Simulation summary

BiGa2P (P-4m2) by LC-ωPBE -> calculated direct band gap 4.114 eV
AgBiBr6Cs2 (Fm-3m), +1.5% biaxial strain in the (001) plane by r2SCAN meta-GGA -> calculated direct band gap 2.669 eV [measured: AgBiBr6Cs2 (Fm-3m): smallest direct gap = 2.5 eV (film, optical absorption)]
Li3PSe4 (P-43m), on the lattice of Li3PS4 by HSE06 hybrid DFT -> calculated direct band gap 3.022 eV
Li2O (P42/mnm), started as Pnnm by DD-r2SCANH -> calculated direct band gap 6.893 eV
rhombohedral Ba2BiO6Ta by r2SCAN+D3(BJ)-ATM -> calculated direct band gap 2.919 eV [measured: Ba2BiO6Ta (R-3): band gap = 3.2 eV (film, 40 nm, optical absorption)]
Cs5AuO2Se (P4/mmm) by DFT (PBEsol) -> calculated direct band gap 1.298 eV
In2Si2O7 (C2/m) by DD-PBE0 -> calculated direct band gap 6.194 eV
GaNaO4Zn2 (I-42m) by HSE12 -> calculated direct band gap 3.847 eV